First-principles data

half-Heusler MgAuSn (space group No. 216) by PBEsol => formation energy -0.48 eV per atom
LaIrSi$_{3}$ (space group No. 107) by MACE-MPA-0 (machine-learned potential) => volume 18.3 Å³ per atom [measured: volume 18.04 Å³/atom (diffraction)]
Pb3SnRu2O9 (space group P4/mmm) by r2SCAN+rVV10 => density of states within about 0.4 eV of the Fermi level 0.198 states/eV per atom, spin polarisation near the Fermi level -60.96 %, largest spin moment on one atom 1.092 μB
Al$_{3}$Ge (space group No. 194) by PBE => calculated band gap 0.00 eV
FePtNi$_{2}$ (space group No. 25) by EAM (force field) => lowest optical phonon at the zone centre (negative if imaginary) 70.72 cm⁻¹
ordered Ga$_{0.5}$Al$_{0.5}$P$_{0.25}$As$_{0.75}$ (space group No. 8), under uniaxial strain of -2% in the [100] direction by PBE+D4 => calculated smallest direct gap 0.897 eV
PbCdBr$_{4}$, 2D slab, strained +1% along both in-plane axes by PET-OMAD-S+D3(BJ) (machine-learned potential) => energy relative to the unstrained cell 0.798 meV/atom, mean in-plane stress, positive in tension 0.257 N/m
D022 TaAl3 (space group I4/mmm), +2% uniaxial strain along [110] by PET-OMat-S (machine-learned potential) => volume 16.2 Å³ per atom [measured: unstrained TaAl3 (I4/mmm): volume 15.75 Å³/atom (293 K, diffraction)]
SrPbTi$_{2}$O$_{6}$ (space group No. 123), under uniaxial strain of -2% in the [001] direction by PBE (remark: doubtful) => hole mass (harmonic mean over directions) 1.663 m_e
Ta$_{3}$V$_{3}$C$_{2}$N (space group No. 143) by SevenNet-l3i5 (machine-learned potential) => elastic constant C44 93.13 GPa, Poisson's ratio (Hill average) 0.353, longitudinal speed of sound in a polycrystal 5.793 km/s, transverse speed of sound in a polycrystal 2.758 km/s, elastic Debye temperature 399.2 K
wurtzite AlP (space group No. 186), 4 GPa by MACE-MPA-0 (machine-learned potential) => volume 20.0 Å³ per atom
KLiTa2O6 (space group R3), at 3 GPa by SevenNet-l3i5+D3(BJ) (machine-learned potential) => volume 12.0 Å³ per atom
PtOSe (space group No. 156) by PBE => calculated band gap 0.00 eV
Ca$_{3}$ReH$_{7}$ (space group No. 194) by PET-OMat-S (machine-learned potential) => lowest optical phonon at the zone centre (negative if imaginary) -105.4 cm⁻¹
Sr$_{6}$CN$_{2}$Se (space group No. 123) by PBE (remark: without LO-TO splitting) => highest zone-center phonon frequency 437 cm⁻¹
ordered Sn$_{0.5}$Ge$_{2.5}$N$_{4}$ (space group No. 6) by B3LYP => calculated band gap 3.43 eV